BaCoInO₄ [P1, no. 1] was studied in r2SCAN+U, where its volume equals 13.4 Å³ per atom.
Within DFT (r2SCAN), Ta₃Mo₃C [P4/mmm, no. 123] is found to have a volume of 14.9 Å³ per atom.
Within DFT (r2SCAN), Y₂IrO₅ [R3̄m, no. 166] is found to have a volume of 12.2 Å³ per atom.
Ta₅Ge [Cm, no. 8] was studied in DFT (r2SCAN), where its volume equals 17.6 Å³ per atom.
Within r2SCAN+rVV10, Y₂ScNi₂Bi₅ [P4̄m2, no. 115] is found to have a volume of 24.6 Å³ per atom.
Y₂CrO₆ [P1̄, no. 2] was studied in DFT (r2SCAN), where its volume equals 12.6 Å³ per atom.
HfCO₄ [P1̄, no. 2] was studied in r2SCAN+rVV10, where its volume equals 12.4 Å³ per atom.
Within r2SCAN+U, TiGe2O6 [Pbcn] is found to have a volume of 9.5 Å³ per atom.
Within r2SCAN+rVV10, YZr₄O₃N₃I₄ [Pmm2, no. 25] is found to have a volume of 21.8 Å³ per atom.
Within DFT (r2SCAN), Ti₅Si₂O [C2/m, no. 12] is found to have a volume of 14.0 Å³ per atom.
Ca3YAlTi3O12 [Pc] was studied in B3LYP, where its volume equals 11.1 Å³ per atom.
Mg₃Ta₂N₄ [P3̄m1, no. 164] was studied in DFT (r2SCAN), where its volume equals 11.5 Å³ per atom.
Within DFT (r2SCAN), ScGaO₂ [P3̄m1, no. 164] is found to have a volume of 15.0 Å³ per atom.
Within DFT (r2SCAN), Mg₂TaO₄ [Cm, no. 8] is found to have a volume of 11.3 Å³ per atom.
zincblende cobalt(II) oxide was studied in r2SCAN+U+rVV10, where its volume equals 11.7 Å³ per atom. Experiment gives CoO (Fm-3m) a volume of 9.65 Å³/atom (diffraction).
Within DFT (r2SCAN), WRuIr2Pt [C2/m] is found to have a volume of 14.5 Å³ per atom.
Sn3O5 [C2/c] was studied in r2SCAN+rVV10, where its volume equals 14.1 Å³ per atom.
Dy2PdGeO6 [P-1] was studied in DFT (r2SCAN), where its volume equals 13.3 Å³ per atom.
RbNaCoMnSe3 [P21/m] was studied in DFT (r2SCAN), where its volume equals 28.6 Å³ per atom.
Ba₂CrRuO₆ [P6₃mc, no. 186] was studied in DFT (r2SCAN), where its volume equals 13.3 Å³ per atom.
Within DFT (r2SCAN), Y11VB18O3 [P3m1] is found to have a volume of 12.0 Å³ per atom.
Within r2SCAN+rVV10, GeBN₂Cl [P1, no. 1] is found to have a volume of 17.0 Å³ per atom.
Within r2SCAN+rVV10, NiSn2Te3 [Cm] is found to have a volume of 27.8 Å³ per atom.
Within DFT (r2SCAN), CaZn₂CoTe₄ [P1̄, no. 2] is found to have a volume of 28.4 Å³ per atom.
Within DFT (r2SCAN), Ti₃B₄C [P6₃/mmc, no. 194] is found to have a volume of 8.9 Å³ per atom.
Within DFT (r2SCAN), K2Ba2SCl4 [Cm] is found to have a volume of 31.6 Å³ per atom.
CaAg₄MgO₄ [P2₁, no. 4] was studied in DFT (r2SCAN), where its volume equals 15.7 Å³ per atom.
NaBaMnRuO₆ [F4̄3m, no. 216] was studied in DFT (r2SCAN), where its volume equals 11.5 Å³ per atom.
Within r2SCAN+rVV10, MoTe [P63/m] is found to have a volume of 26.3 Å³ per atom.
Rb₇Ag₈F₂₄ [Pm3̄m, no. 221] was studied in DFT (r2SCAN), where its volume equals 16.5 Å³ per atom.
Within DFT (r2SCAN), AlTi₃O₆ [Cc, no. 9] is found to have a volume of 10.1 Å³ per atom.
LaY2GaO6 [Ibca] was studied in DFT (r2SCAN), where its volume equals 14.7 Å³ per atom.